formula  space group  system  method  remark  result  measured
monoclinic GdNbO₄  -  rhenium substituting for niobium, Re doping level: 25%  LDA+U  -  net spin magnetic moment per cell 30 μ_B; largest atomic spin magnetic moment 6.876 μ_B  -
ordered Cd₀.₈Zn₀.₂Se  R3m  -  r2SCAN+D3(BJ)  -  direction-averaged hole mass mh (harmonic mean) 0.252 m0  -
Ir2RhAl8  Immm  (001) surface, 5.7 Å film  GGA-PBEsol  -  electron work function 4.71 eV  -
Cd6Hg2PS7  Amm2  close pair  HSE06 hybrid DFT  doubtful: the moment doesn't fit the electron count, so bands are partly filled on this k-mesh  computed largest spacing between adjacent energy levels near the Fermi level 0.744 eV; computed ε(lowest unoccupied) − ε(highest occupied) 0.000 eV; net spin magnetic moment per cell 1 μ_B; largest atomic spin magnetic moment 0.197 μ_B  -
YPd₆Ga₄  P6̄m2  neutral antisite yttrium on the palladium sublattice (4-fold site), 33-atom cell, chemical potentials of the pure elements  vdW-DF3-opt1  doubtful: it includes the strain energy of another functional's geometry  energy of formation 1.31 eV  -
RuCu₅  C2/m  neutral ruthenium vacancy, 30-site supercell  r2SCAN meta-GGA  -  electronic density of states near the Fermi level (within about 0.4 eV) 0.555 states/eV per atom  -
Ruddlesden-Popper Sr₂TiO₄(100) surface  -  9.7-Å-thick slab  HSE06 hybrid DFT  -  E_surf 1.07 J/m²  -
Li₂ZrF₆  P3̄1m  -  SevenNet-0 (machine-learned potential)  -  cell volume per atom 11.7 Å^3/atom  volume = 11.09 Å³/atom (diffraction)
Sn2As2Se5  P-3m1  S substituting for Se (next to 3 As), 1 in 20  HSE06 hybrid DFT  doubtful: the cells may differ in a second way, such as a distortion that only some of them made, so their differences needn't come from the stated change  computed largest spacing between adjacent energy levels near the Fermi level 0.360 eV  -
BaRh₂In  R3̄m  -  BEEF-vdW  -  electronic density of states near the Fermi level (within about 0.2 eV) 0.758 states/eV per atom; ⟨vF⟩ 3.581 10⁵ m/s  -
Ga₂AlP₃  P4̄m2  neutral gallium vacancy (site 2 of 3), 48-site supercell  SCAN+rVV10  doubtful: the moment doesn't fit the electron count, so bands are partly filled on this k-mesh  net spin magnetic moment per cell 1.592 μ_B; largest atomic spin magnetic moment 0.172 μ_B  -
ZnWF₆  R3̄  iron substituting for tungsten, on 1 of 4 sublattice sites  GGA-PBEsol  -  substitutional energy -2.90 eV  -